DFT results

ScTlMo2O8 in P-3m1
functional: PBEsol
V/N: 17.9 Å^3/atom

Al1 As3 Sc2 in P-6m2, #187
functional: LDA
V/N: 19.3 Å^3/atom

Ge3 Si5 in Cm, #8
functional: GFN1-xTB (tight binding)
V/N: 22.9 Å^3/atom

orthorhombic tridymite (SiO2) in C2221
functional: PET-OMat-S (machine-learned potential)
V/N: 15.6 Å^3/atom
observed: volume = 15.08 Å³/atom (diffraction)

In1 Sb3 Se1 Te5 in Pm, #6
functional: LDA
V/N: 29.5 Å^3/atom

tetragonal Pt$_2$Si, +2.4% biaxial strain in the (110) plane
functional: PBE
V/N: 16.4 Å^3/atom
observed: unstrained Pt2Si (I4/mmm): volume = 15.49 Å³/atom (diffraction)

Ba2 O6 Pb1 Ti1 in Amm2, #38, +3% biaxial strain in the (001) plane
functional: LDA+U
V/N: 14.4 Å^3/atom

VNbN2 in Pmm2
functional: PET-OMAD-S (machine-learned potential)
V/N: 9.6 Å^3/atom

α-NaAlO$_2$, +1% uniaxial strain along [1-100]
functional: r2SCAN
V/N: 9.4 Å^3/atom

Al1 Ga3 N4 in P3m1, #156
functional: PET-OMAD-S+D3(BJ) (machine-learned potential)
V/N: 11.0 Å^3/atom

MnNbAs2 in P-3m1
functional: PBEsol
V/N: 15.8 Å^3/atom

Mn2 P2 Sr1 in P-3m1, #164
functional: r2SCAN+rVV10
remark: doubtful: it relaxed to a cell whose proportions differ from the given one's by over 8%
V/N: 21.8 Å^3/atom

1T-VTe2 in P-3m1
functional: PBE+D3(BJ)
V/N: 23.3 Å^3/atom
observed: VTe2 (C2/m): volume = 24.47 Å³/atom (diffraction)

In1 Ni2 Sb1 in P2$_1$, #4
functional: LDA
V/N: 15.6 Å^3/atom

C1 Cr1 N1 V1 in R3m, #160
functional: PBE
V/N: 8.9 Å^3/atom

TiPdSi2 in Pmn21, -3% biaxial strain in the (001) plane
functional: PBE
V/N: 14.1 Å^3/atom

Ba2 Bi1 O6 Ta1 in P4/mmm, #123
functional: PBEsol
V/N: 15.7 Å^3/atom

Co2 Ni3 Si10 in C2/m, #12, +1% biaxial strain in the (001) plane
functional: PET-OMat-S (machine-learned potential)
V/N: 13.1 Å^3/atom

Bi1 In1 in Pmmn, #59
functional: r2SCAN
V/N: 29.9 Å^3/atom
observed: Bi1 In1 (P4/nmm): volume = 29.88 Å³/atom (diffraction)

CsKWF6 in P4/nmm
functional: LDA
V/N: 16.4 Å^3/atom

Al3In2As3Sb2 in Cm
functional: PBEsol
V/N: 27.4 Å^3/atom

L12 La$_3$In in Pm-3m, #221, +1% biaxial strain in the (110) plane
functional: MACE-MPA-0 (machine-learned potential)
V/N: 33.2 Å^3/atom
observed: unstrained La3In (Pm-3m): volume = 32.88 Å³/atom (diffraction)

O3 Sb1 Sr1 in Pm-3m, #221
functional: PBEsol
V/N: 14.5 Å^3/atom

Hf2 N5 Zr3 in R-3m, #166, -2.4% uniaxial strain along [1-100]
functional: PET-OMAD-S (machine-learned potential)
V/N: 11.5 Å^3/atom